DFT results

Sn3ZnO4 in Pmm2; DFT (LDA); atomic volume 16.7 A^3/atom
CsCl-type AgMg; DFT (PBEsol); atomic volume 17.7 A^3/atom; vs measured: volume = 17.64 Å³/atom (diffraction)
W₂TaC₃ in P6̄m2, no. 187; DFT (PBEsol); atomic volume 10.6 A^3/atom
BiTeI in P3m1; revPBE+D3(BJ); atomic volume 36.0 A^3/atom
ordered Cd₀.₅Zn₀.₅Se in Pmn2₁, no. 31; DFT (PBE); atomic volume 26.5 A^3/atom
Nb₂CoO₆ in C2/m, no. 12; DFT (PBEsol); atomic volume 11.9 A^3/atom; vs measured: Nb2CoO6 (Pbcn): volume = 11.32 Å³/atom (diffraction)
ordered Sn₀.₅Ge₀.₅S₂ in I4₁/a, no. 88; rev-vdW-DF2; atomic volume 24.3 A^3/atom
ordered Mg₀.₇₅Zn₀.₂₅Se₀.₅S₀.₅ in Cmmm, no. 65; DFT (PBEsol); atomic volume 18.5 A^3/atom
AgAu in P6̄m2, no. 187; DFT (PBEsol); atomic volume 16.8 A^3/atom
ordered Al₀.₃₇₅In₀.₂₅Ga₀.₃₇₅N in P4̄, no. 81; DFT (PBE); atomic volume 12.3 A^3/atom
CaSO4 in F-43m; MACE-MPA-0 (machine-learned potential); atomic volume 25.7 A^3/atom; vs measured: CaSO4 (Cmcm): volume = 12.73 Å³/atom (diffraction)
ordered GaSb₀.₇₅As₀.₂₅ in P4̄3m, no. 215; DFT (LDA); atomic volume 26.4 A^3/atom
NiPtSi₂ in Pmn2₁, no. 31; WC; atomic volume 13.6 A^3/atom
ordered In₀.₂₅Ga₀.₂₅Al₀.₅ in Pm, no. 6; DFT (r2SCAN); atomic volume 19.2 A^3/atom
SnSi2S3O3 in P1; DFT (PBEsol); atomic volume 18.8 A^3/atom
AlIn5As6 in Cm; PET-OMAD-S (machine-learned potential); atomic volume 27.3 A^3/atom
CdO in Fm-3m; DFT (PBE); atomic volume 13.7 A^3/atom; vs measured: volume = 12.94 Å³/atom (diffraction)
TaNbO5 in P21/m; MACE-MPA-0+D3(BJ) (machine-learned potential); atomic volume 14.2 A^3/atom
BiCo₂Zr₂Sb in P4̄m2, no. 115; DFT (PBEsol); atomic volume 18.7 A^3/atom
Ni₂Ge in P6₃/mmc, no. 194; PET-OMAD-S (machine-learned potential); atomic volume 11.4 A^3/atom
In₃PAsSb in Cm, no. 8; vdW-DF; atomic volume 32.6 A^3/atom
NbPS in Immm, no. 71; DFT (PBEsol); atomic volume 15.8 A^3/atom; vs measured: volume = 16.08 Å³/atom (diffraction)
CdZnSnO4 in Imma; DFT (PBEsol); atomic volume 12.8 A^3/atom
tetragonal PbTiO3 in P4mm; PET-OMat-S+D3(BJ) (machine-learned potential); atomic volume 12.9 A^3/atom; vs measured: volume = 12.66 Å³/atom (90 K, diffraction)